First-principles data

Sn3Ge2Si7 in Cm, No. 8, neutral Si vacancy (V_Si) (site 3 of 7), 36-atom cell, from the pure elements / AM05 (remark: doubtful: it includes the strain energy of another functional's geometry) / energy of formation: 0.16 eV
Ni5Ge in C2/m, No. 12, (100) slab, 3.7 Å film / DFT-r2SCAN / density of states N(E) averaged over approximately EF ± 0.2 eV: 0.881 states/eV per atom / spin polarisation near the Fermi level: -67.50 % / maximum spin magnetic moment on a single atom: 0.615 μB
ordered W0.125Mo0.875 in R-3m, No. 166, Mn substitutional on Mo (Mn_Mo) (site 1 of 3), 1 in 28 / DFT-r2SCAN / substitutional energy: 0.35 eV
NiPdF2 in R-3m, No. 166, (11-20) slab, 4.3 Å film / DFT-PBEsol / maximum spin magnetic moment on a single atom: 1.496 μB
GaCoMn2 in F-43m, No. 216, Si substitutional on Ga (Si_Ga), 1 in 8 / r²SCAN+rVV10 / density of states N(E) averaged over approximately EF ± 0.4 eV: 0.345 states/eV per atom / spin polarisation near the Fermi level: 22.25 % / total spin magnetic moment of the cell: 65 μB / maximum spin magnetic moment on a single atom: 3.607 μB
ZrNbZn6 in P4/mmm / DFT-PBEsol / density of states N(E) averaged over approximately EF ± 0.4 eV: 0.527 states/eV per atom
scheelite-type barium tungstate in I41/a, No. 88, Ag substitutional on W (Ag_W), 1 in 4 / PBEsol+SOC / total spin magnetic moment of the cell: 2.991 μB / maximum spin magnetic moment on a single atom: 0.555 μB / maximum absolute m_orb over all atomic sites: 0.011 μB
PdPt4Co in P4/mmm, No. 123 / DFT-PBEsol / net spin moment: 0.48 Bohr magnetons per atom
CuHfGe2 in P4/nmm, No. 129, (100) slab, 7.5 Å film / HISS+SOC (remark: doubtful: it includes the strain energy of another functional's geometry) / surface energy σ: 1.93 J/m2
Mo2Ga2C in P63/mmc, As substituting for Ga, 1 in 16 / DFT-r2SCAN (remark: doubtful) / substitutional energy: -0.12 eV
wurtzite BP in P63mc / TPSS / calculated maximum gap around the Fermi energy: 1.006 eV / calculated energy gap between occupied and unoccupied states: 1.006 eV [experimental value: BP (F-43m): band gap 2.0 eV (300 K)]
Pb3TeO4I2 in Amm2, (010) surface, 5.7 Å film / DFT-HSE06 / electron affinity: 4.00 eV